According to r²SCAN+rVV10, Mg3Cd5Se16 in P1 has a bulk modulus K of 59 GPa. At the DFT (PBEsol) level, the (01-11) surface of Ir2Ga2Si in P-3m1 shows a WF of 4.8 eV. According to r²SCAN+rVV10, Cs2SnTe3 in P2_1/c (temperature: 300) has a lattice thermal conductivity along the c axis at 300 K (BTE, r2SCAN) of 0.22 W/mK. At the HSE06 hybrid DFT level, BeAs2 in C2/c shows a computed minimum vertical gap between the valence and conduction bands of 1.01 eV and a computed SOC-corrected band gap of 0.92 eV. At the HSE06 hybrid DFT level, La3AlPo6 in Cmc2_1 shows a computed band gap of 1.5 eV. At the r2SCAN meta-GGA level, niobium diselenide in P6_3/mmc shows an Ep,mid/Ep,max of the three principal plasma energies of 1, a solar absorptance of a flat surface of 65 %, a visible light transmission (VLT) at 10 nm film thickness of 49 %, a plasmonic quality factor −ε1/ε2 at 633 nm of 0.00, an optical reflectivity at a wavelength of 633 nm of 29 % and a variation of reflectance R with polarisation at 633 nm of 3 points. At the r²SCAN+rVV10 level, BaNbO3 in P6_3/mmc shows a formation energy from the elements of -3.1 eV/atom. According to perturbation theory (r²SCAN), NaPb4LaSe6 in I4_1/amd (temperature: 600, bands: hse06, carriers: holes, doping: 19) has an electronic relative permittivity εel provided to AMSET of 11.7. According to r²SCAN+rVV10, ReSeS in P-1 (temperature: 300) has a lattice thermal conductivity along the c axis at 300 K (BTE, r2SCAN) of 5.43 W/mK. At the r2SCAN meta-GGA level, the (011) surface of CrPd in Cmcm shows a WF of 4.3 eV. According to r2SCAN meta-GGA, V7Fe17Ga4Al4 in I4mm has a largest atomic magnetic moment of 2.75 μB, a Js of 0.00 T and an absolute value of the spin polarization at EF of 0.00 %. At the r2SCAN meta-GGA level, the (201) facet of Ti4CN2 in Cmmm shows a surface energy of 1.8 J m⁻². According to r2SCAN meta-GGA, the (110) facet of MnAg3 in P4/mmm has a WF of 4.1 eV. According to r2SCAN meta-GGA, HgAsP in Pna2_1 has a volume of 25 Å³/atom. According to r²SCAN+rVV10, Zn3Ge2Te5 in R3m has a volume of 28 Å³/atom. According to r2SCAN meta-GGA, Al2C in R-3m has a G of 78 GPa and a tensile modulus of 196 GPa. At the r²SCAN+rVV10 level, Hg2SnSe4 in P2_12_12_1 shows a computed band gap of 0.5 eV. According to r²SCAN+rVV10, Cs8In27Sb19 in R3 (temperature: 300) has a LTC in the direction of easiest heat flow at 300 K from the phonon Boltzmann equation at the r2SCAN level of 0.70 W/mK, a lattice contribution to the thermal conductivity at 300 K (directional average, single isotope per element, r2SCAN + BTE) of 0.69 W/mK, a τ_4ph⁻¹/τ_tot⁻¹ for heat-carrying modes (r2SCAN-BTE, T = 300 K) of 9.1 %, a r2SCAN BTE mean free path Λ50 at 50% thermal conductivity accumulation at 300 K of 53.2 nm, a BTE-calculated LTC along the a axis at 300 K using r2SCAN of 0.68 W/mK and a component of the lattice thermal conductivity tensor along b at 300 K (DFT-r2SCAN, BTE) of 0.68 W/mK. According to r²SCAN+U, chromium vanadate in Cc has a volume of 10 Å³/atom. Measurements on CrVO4 (Cmcm) find a volume of 11.38 Å³/atom (diffraction). According to r²SCAN+rVV10, K2Cu3Se3 in Cmcm has a variation of reflectance R with polarisation at 633 nm of 12 points. At the r²SCAN's bands fitted to HSE06's (with spin-orbit coupling) level, GaAlSb2 in I-42d (temperature: 300, bands: hse06, carriers: electrons, doping: 19) shows a HSE06 band gap of the underlying bands, including spin–orbit coupling of 1.23 eV. According to r²SCAN+U, MgRh2TiO6 in R3 (temperature: 300) has a phonon thermal conductivity in the c direction at 300 K from the BTE with r2SCAN+U force constants of 22.15 W/mK and a r2SCAN+U lattice thermal conductivity divided by linear CTE at 300 K of 3.66 MW/m. At the Meep, on r²SCAN level, Re3CoO in P-3m1 (gap: HSE06, wavelength: 365, period: 100, width: 30, height: 150) shows a 365 nm extinction ratio as a wire-grid polarizer of 47.8 dB and a transmission of the wire grid at 365 nm of 60 %. According to phonons at Γ and the response to a field (r²SCAN), RuP4 in C2/c (temperature: 600, bands: hse06, carriers: holes, doping: 19) has a total (electronic + ionic) dielectric constant passed to AMSET of 19.4 and an effective polar optical phonon energy ħω_po of 36 meV.